Calculated properties

| Compound | Symmetry | Case | Method | Remark | Result | measured |
|---|---|---|---|---|---|---|
| NbRuSi | #216 | - | rev-vdW-DF2 | - | average volume per atom 17 A^3/atom | - |
| cobalt(II) telluride (CoTe) | #194 | - | hybrid DFT (HSE06) | - | theoretical E_gap 0.0 eV | - |
| RbIn | Fd-3m | - | optB88-vdW | - | Fermi velocity averaged over the Fermi surface 4.469 10⁵ m/s | - |
| β-silicon carbide | - | - | DFT (PBEsol) | - | bulk modulus B0 222 GPa | bulk modulus = 225 GPa (cubic) |
| rhombohedral KNbO3 | R3m | -2.25% biaxial strain in the (0001) plane | PET-MAD-S 1.6+D3(BJ) (machine-learned potential) | - | strain energy per atom 11.19 meV per atom; mean in-plane normal stress in the tension-positive convention -6.455 GPa | - |
| silver bismuth sulfide (AgBiS2) | #166 | - | PET-OMAD-S (machine-learned potential) | - | elastic stiffness constant C44 17.89 GPa; Poisson's ratio (Voigt–Reuss–Hill average) 0.364; polycrystalline P-wave velocity 3.541 km/s; S-wave velocity of the polycrystalline material 1.635 km/s; Debye temperature (elastic) 198.0 K | AgBiS2 (cation-disordered rock salt cubic, Fm-3m): longitudinal speed of sound = 3047 m/s, transverse speed of sound = 1476 m/s, or 1.476 km/s |
| NbTa2C3 | P-3m1 | - | DFT (PBEsol) | - | bulk resistivity at room temperature 17 μΩ·cm | - |
| Ta3VC2 | #156 | - | MS2 | doubtful: it includes the strain energy of another functional's geometry | E_form -0.5 eV per atom | - |
| Ti3Mo3Al2 | #155 | - | PET-OMat-S (machine-learned potential) | - | bulk modulus B0 149 GPa | - |
| tetragonal perovskite lead titanate | - | - | DFT (PBE) | doubtful: it relaxed to a cell whose proportions differ from the given one's by over 8% | average volume per atom 14 A^3/atom | volume = 12.63 Å³/atom (diffraction) |
| infinite-layer CaCuO2 | - | under an applied pressure of 5 GPa | DFT (r2SCAN) | - | average volume per atom 11 A^3/atom | - |
| beta-SrCN2 | R-3m | -0.8% biaxial strain in the (0001) plane | DFT (LDA) | - | theoretical E_gap 3.2 eV | - |
| LaRu2Si2 | I4/mmm | - | DFT (r2SCAN) | - | E_form -0.9 eV per atom | - |
| B1 potassium iodide | - | - | hybrid DFT (HSE06) | - | theoretical E_gap 4.7 eV | band gap = 6.17 eV |
| CaPb3Te4 | #221 | - | PET-OMAD-S (machine-learned potential) | - | modulus of rigidity (Hill average) 21.08 GPa; polycrystalline Young's modulus (Hill) 54.15 GPa; largest normal-mode wavenumber at the simulation cell's Brillouin-zone center 142.8 cm^-1; excess enthalpy over a mechanical mixture of Fm-3m CaTe and Fm-3m PbTe 8.381 meV per atom; Poisson's ratio (Voigt–Reuss–Hill average) 0.284; polycrystalline P-wave velocity 3.081 km/s | - |
| GaAl2P3 | #119 | - | GW (G₀W₀@PBE) | - | theoretical E_gap 2.2 eV | - |